First-principles data

monoclinic CdHgSe$_2$ (cadmium mercury selenide) [Cm, No. 8], -0.75% isotropic strain within the (001) plane by DFT (r2SCAN) → mean atomic volume 29.1 Å3/atom
cubic HgTe (mercury telluride) [F-43m, No. 216], +0.5% isotropic strain within the (110) plane by PBEsol+SOC → mean atomic volume 34.6 Å3/atom [observed: unstrained HgTe (F-43m): volume 33.85 Å³/atom (diffraction)]
B2 NiAl [Pm-3m], -2% uniaxial strain along [110] by DFT (LDA) → mean atomic volume 11.3 Å3/atom [observed: unstrained NiAl (Pm-3m): volume 11.96 Å³/atom (diffraction)]
tetragonal TiHfO$_4$ (titanium hafnium oxide) [I4$_1$/a, No. 88] by PBEsol+SOC → mean atomic volume 10.5 Å3/atom
SnGeSc2S5 [#160] by vdW-DF3-opt1 → mean atomic volume 21.6 Å3/atom
Sr2Au3Si [Pmm2] by DFT-PBEsol → mean atomic volume 23.9 Å3/atom
orthorhombic Cd$_3$Zn$_2$Se$_2$Te$_3$ [Imm2, No. 44], +1% isotropic strain within the (010) plane by HSE12+SOC → mean atomic volume 30.3 Å3/atom
tetragonal Ni$_6$SiGa [P4/mmm, No. 123] by optB86b-vdW → mean atomic volume 10.9 Å3/atom
TaWGe [P4/nmm] by DFT (LDA) → mean atomic volume 15.9 Å3/atom
Li3AgTe [P63/m] by hybrid DFT (HSE06) → mean atomic volume 22.5 Å3/atom
trigonal HfNb$_3$V$_2$N$_6$ (hafnium niobium vanadium nitride) [P3m1, No. 156] by DFT (LDA) → mean atomic volume 9.9 Å3/atom
monoclinic Nb$_4$CN$_3$ [Pm, No. 6] by hybrid DFT (HSE06) → mean atomic volume 11.7 Å3/atom